Calculated properties

At the mBEEF level, La2O3 (C2/m) shows a cell volume per atom of 16.4 A^3/atom. Measurements on La2O3 (Ia-3) find a volume of 18.62 Å³/atom (diffraction).
According to r2SCAN, In4GaP3Sb2 (R3m) (-0.8% biaxial strain in the (11-20) plane) has a cell volume per atom of 28.0 A^3/atom.
At the r2SCAN level, BaPt2In (R-3m) shows a cell volume per atom of 25.9 A^3/atom.
According to r2SCAN, CsK2RhCl6 (R-3) (at 6 GPa) has a cell volume per atom of 24.4 A^3/atom.
According to r2SCAN, beta-LiAl (Fd-3m) (+2.25% biaxial strain in the (110) plane) has a cell volume per atom of 16.6 A^3/atom.
According to CHGNet 0.3.0 (machine-learned potential), Sc3Sn (P6_3/mmc) has a cell volume per atom of 23.0 A^3/atom.
At the r2SCAN+SOC level, CuGeP2 (I-42d) shows a cell volume per atom of 18.6 A^3/atom.
According to r2SCAN, Ca3Cd6BiSb2 (C2/m) has a cell volume per atom of 25.6 A^3/atom.
At the rev-vdW-DF2 level, AgGaSTe (I212121) shows a cell volume per atom of 26.3 A^3/atom.
At the r2SCAN+rVV10 level, Pb3CdSSe3 (Imm2) shows a cell volume per atom of 26.9 A^3/atom.
According to SCAN+rVV10, Zr3C2 (R-3c) has a cell volume per atom of 15.4 A^3/atom.
According to PET-OMat-S (machine-learned potential), ZrV2O (Cmmm) has a cell volume per atom of 15.0 A^3/atom.
At the vdW-DF-cx level, RbCsO (F-43m) shows a cell volume per atom of 26.6 A^3/atom.
At the MACE-MPA-0 (machine-learned potential) level, SrScInSnO6 (R3) shows a cell volume per atom of 13.7 A^3/atom.
At the r2SCAN-L level, Mg2Y3Zn (P-3m1) shows a cell volume per atom of 25.4 A^3/atom.
At the r2SCAN level, Mg4TaNbN6 (Cm) (+1.6% biaxial strain in the (100) plane) shows a cell volume per atom of 13.4 A^3/atom.